Calculated properties

In the lab, Y10CsC4I18 (P-1) shows a volume of 33.86 Å³/atom (diffraction). r²SCAN+rVV10 predicts that triclinic Y10CsC4I18 in P-1 has a volume per atom of 33.8 Å^3/atom.
r²SCAN+SOC gives orthorhombic SnNiAgS4 in Imma a MAE per unit volume of 0.043 MJ/m³ and a magnetocrystalline anisotropy (MCA) of 0.037 meV per magnetic atom.
r2SCAN gives Ti2O(PO4)2 in P-1 (at 300 K) a grain-interior phonon thermal conductivity parallel to a at 100 nm grain size of 3.0 W/m·K, a κL ∥ b (within one 100 nm grain) of 2.3 W/m·K and an intragranular κ_lat along the c axis (grain size 100 nm) of 3.0 W/m·K.
r2SCAN gives Fr2CrI4 in I4/mmm a spin-wave stiffness constant D of 202 meV Å² and an exchange stiffness of 1.0 pJ/m.
r2SCAN predicts that cubic CsMnC3N3 in Fm-3m has an average Cs Bader charge of 0.91 e, an average Mn Bader charge of 1.46 e, an average C Bader charge of 0.74 e and an average N Bader charge of -1.53 e.
r²SCAN shifted to the HSE06 gap gives triclinic PdAg4F7 in P1 an optical absorption coefficient for vertical transitions at a wavelength of 589 nm of 26 per μm.
r²SCAN with HSE06 band edges gives a missing hafnium atom in rhombohedral Sr7HfB6O18 in R-3 (under the most favorable growth conditions for the defect) (remark: further charges may be stable) an E_form (EF at midgap) of 0.56 eV.
r²SCAN+SOC gives orthorhombic YAsTe in Pnma (remark: The undoped crystal's own electrons and holes change the coefficient by 10 μV/K or more up to 10²¹ per cm³ at 300 K, up to 10²¹ at 600 K and up to 10²¹ at 900 K, and the second set's often at heavier doping and lower temperature too. Those values, of which some even have their sign reversed, hang on the overlap, and on giving electrons and holes the same relaxation time. r2SCAN can close a real gap. HSE06 gives these bands no gap) a σa/τ (undoped, 300 K) of 25 ×10¹⁸ per Ω m s, a σa/τ (undoped, 600 K) of 24 ×10¹⁸ per Ω m s, a σa/τ (undoped, 900 K) of 23 ×10¹⁸ per Ω m s, an undoped conductivity σ along lattice vector c divided by scattering time τ at 300 K of 47 ×10¹⁸ per Ω m s, an undoped conductivity σ along lattice vector c divided by scattering time τ at 600 K of 52 ×10¹⁸ per Ω m s and an undoped conductivity σ along lattice vector c divided by scattering time τ at 900 K of 60 ×10¹⁸ per Ω m s.